Computed values

- Tl2HgSnSe4 [I-42m]: an optimally tuned hybrid with spin-orbit coupling theoretical band-gap energy 1.2 eV [lab value: band gap = 1.26 eV]
- InPdCa [P-62m]: r²SCAN theoretical band-gap energy 0.0 eV